Simulation summary

1. WMoSe4 (Pmma), sheet, 1 layer: optB88-vdW (remark: doubtful: it includes the strain energy of another functional's geometry) heat of formation -0.5 eV per atom
2. NaLiCO3 (C2/m): GGA-PBEsol (remark: doubtful) length of lattice vector c 5.915 angstrom
3. MgPb(0 0 1) surface (Pmma, No. 51), 21.4 Å film: GGA-PBEsol WF 3.9 eV
4. Sr2PdO3(0 0 1) surface (Immm, No. 71), 12.7 Å film: GGA-PBEsol calculated smallest valence-to-conduction band gap at the same k-point 0.454 eV
5. Ge2C3 (R3m, No. 160): rev-vdW-DF2 a 2.907 angstrom, length of lattice vector c 46.58 angstrom, D_calc 5.297 g cm⁻³, mean nearest-neighbour distance 1.807 angstrom, average interlayer distance d 15.53 angstrom
6. InSn(10-10) surface (P6_3/mmc, No. 194), 12.0 Å film: r²SCAN density of states N(E) averaged over approximately EF ± 0.2 eV 0.557 states/eV per atom
7. Bi2S3, two-dimensional crystal: LAK VBM depth below vacuum 6.8 eV
8. GaAl7P8 (R3m, No. 160), neutral vacant P site (site 3 of 8), 48-atom cell: GGA-PBEsol mean outward NN displacement Δr around the defect -0.236 angstrom, maximum displacement of a host atom from its unrelaxed position 0.400 angstrom
9. ZnGeN2(11-20) surface (R3m, No. 160), 4.8 Å film: GGA-PBE calculated smallest valence-to-conduction band gap at the same k-point 0.852 eV [observed: bulk ZnGeN2 (Pna21): band gap 3.2 eV]
10. InPN2 (P3m1, No. 156): PBE+D3(BJ) density of states N(E) averaged over approximately EF ± 0.2 eV 0.219 states/eV per atom
11. alpha-cristobalite GeO2(1 0 0) surface (P4_12_12, No. 92), 7.5 Å film: GGA-PBE calculated smallest valence-to-conduction band gap at the same k-point 2.136 eV [observed: bulk GeO2 (rutile, P42/mnm): band gap 4.68 eV (10 K, optical absorption)]
12. MgZnSe2 (P3m1, No. 156), neutral vacant Mg site (site 3 of 3), 36-atom cell: GGA-PBE mean outward NN displacement Δr around the defect -0.101 angstrom, maximum displacement of a host atom from its unrelaxed position 0.143 angstrom
13. PtPdSi2 (Pmn2_1, No. 31), substitutional Zn impurity at the Pt site, 25% Zn: LAK density of states N(E) averaged over approximately EF ± 0.4 eV 0.267 states/eV per atom
14. In2TeS, two-dimensional crystal: GGA-PBEsol (remark: doubtful: it includes the strain energy of another functional's geometry) mixing enthalpy ΔH_mix with respect to InTe and InS in the same 2D structure 11.81 meV atom⁻¹
15. WP, thin film exposing the (100) face, about 9 Å thick, with N for the outermost P: GGA-PBE WF 4.7 eV
16. HgTe (F-43m), (110) surface, 14.1 Å film: GGA-PBE γ_surf 0.1 J/m²
17. Pd7Se2 (P21/c), (010) surface, 5.3 Å film: LDA density of states N(E) averaged over approximately EF ± 0.2 eV 0.886 states/eV per atom
18. rhombohedral LaAlO3 (R-3c), neutral La vacancy, 40-atom cell: GGA-PBEsol (remark: doubtful: the moment doesn't fit the electron count, so bands are partly filled on this k-mesh) net spin magnetization integrated over the cell 1.484 μB, maximum atom-resolved spin moment 0.062 μB
19. Sn2GeSiO8 (P2/m): r²SCAN heat of formation -2.0 eV per atom
20. HfZrO4 (Pc), neutral Hf-on-Zr antisite, 24-atom cell, from the pure elements: MACE-MPA-0 (machine-learned potential) E_form -0.6 eV
21. RuIn3 (P4_2/mnm, No. 136): GGA-PBE volume 23 A^3/atom
22. TaNb5N6 (Pmm2, No. 25): revPBE calculated energy gap between occupied and unoccupied states 0.000 eV
23. NiSe (P4/nmm): PBE+D3(BJ) heat of formation -0.2 eV per atom [observed: NiSe (phase not stated): formation enthalpy -14.1 kcal/mol (298 K)]
24. Al5InP6 (Cm), (010) surface, 5.9 Å film: HSE calculated smallest valence-to-conduction band gap at the same k-point 1.154 eV
25. Rb2PdC2(11-20) surface (P-3m1, No. 164), 5.3 Å film: GGA-PBEsol electron affinity χ 0.6 eV
26. HfZr2S4Se2 (Cm, No. 8): PBE+D3(BJ) volume 23 A^3/atom
27. TiCrSb2(11-20) surface (P-3m1, No. 164), 4.0 Å film: GGA-PBEsol net magnetic moment μ 0.7 μB/atom
28. Cd3SSeTe(0 1 0) surface (Cm, No. 8), 8.7 Å film: GGA-PBEsol VBM depth below vacuum 5.6 eV
29. beta-Si3N4(0001) surface, 5.8 Å film: LDA electron affinity χ 4.1 eV [observed: Si3N4 (amorphous): electron affinity 2.1 eV]
30. LuScGaAlO6 (R3, No. 146): GGA-PBEsol (remark: doubtful: it includes the strain energy of another functional's geometry) enthalpy of mixing ΔH_mix from the R3 end members Lu2GaAlO6 and Sc2GaAlO6 1.687 meV atom⁻¹
31. ScSbGe2Se5 (P3m1, No. 156): rVV10 hole eff. mass (directional harmonic avg.) 0.785 mₑ, max. Γ phonon freq. (computed cell) 249.6 1/cm
32. CdBe3SSe3 (R3m, No. 160), substitutional Sb impurity at the S site, 1 in 4: r2SCANh calculated width of the largest electronic gap close to EF 1.732 eV, calculated energy gap between occupied and unoccupied states 0.943 eV, maximum atom-resolved spin moment 0.271 μB